{"formula": "PbGa4O7", "sg": "#15", "xc": "r2SCAN meta-GGA", "atomic volume [Å³ per atom]": 14.4}
{"formula": "β-Zr", "case": "spin polarisation off", "xc": "r2SCAN meta-GGA", "atomic volume [Å³ per atom]": 22.9, "measured": "Zr (Im-3m): volume = 23.72 Å³/atom (diffraction)"}
{"formula": "wurtz-stannite Cu2MgSiSe4", "xc": "r2SCAN meta-GGA", "atomic volume [Å³ per atom]": 22.0, "measured": "volume = 21.98 Å³/atom (293 K, diffraction)"}
{"formula": "Li3PdAu4", "sg": "#123", "xc": "r2SCAN meta-GGA", "atomic volume [Å³ per atom]": 15.2}
{"formula": "Li3Pu2Rh4", "sg": "#164", "xc": "r2SCAN meta-GGA", "atomic volume [Å³ per atom]": 16.0}
{"formula": "Sr3Pd2Au3", "sg": "Cmcm", "xc": "r2SCAN meta-GGA", "atomic volume [Å³ per atom]": 25.9}
{"formula": "CeThCN", "sg": "R3m", "xc": "r2SCAN meta-GGA", "atomic volume [Å³ per atom]": 17.9}
{"formula": "Fe6AlGe", "sg": "#123", "xc": "r2SCAN meta-GGA", "atomic volume [Å³ per atom]": 12.1}
{"formula": "Y2Hf2N3", "sg": "#12", "xc": "GGA-PBEsol", "atomic volume [Å³ per atom]": 14.8}
{"formula": "HfTiAs", "sg": "#62", "xc": "r2SCAN meta-GGA", "atomic volume [Å³ per atom]": 17.3}
{"formula": "Zr32C4O12Cl", "sg": "#8", "case": "spin polarisation off", "xc": "r2SCAN meta-GGA", "atomic volume [Å³ per atom]": 16.3}
{"formula": "Na12Co4GeO4(CO3)4(PO4)3", "sg": "#1", "xc": "r2SCAN+U", "atomic volume [Å³ per atom]": 11.7}
{"formula": "Mg3Pt4Ga", "sg": "#139", "xc": "r2SCAN meta-GGA", "atomic volume [Å³ per atom]": 15.2}
{"formula": "In4SnS8", "sg": "#160", "xc": "r2SCAN+rVV10", "atomic volume [Å³ per atom]": 23.4}
{"formula": "Hf2ZrN4", "sg": "#62", "xc": "r2SCAN+rVV10", "atomic volume [Å³ per atom]": 12.1}
{"formula": "Ag2CdSiTeS3", "sg": "#8", "xc": "r2SCAN meta-GGA", "atomic volume [Å³ per atom]": 24.2}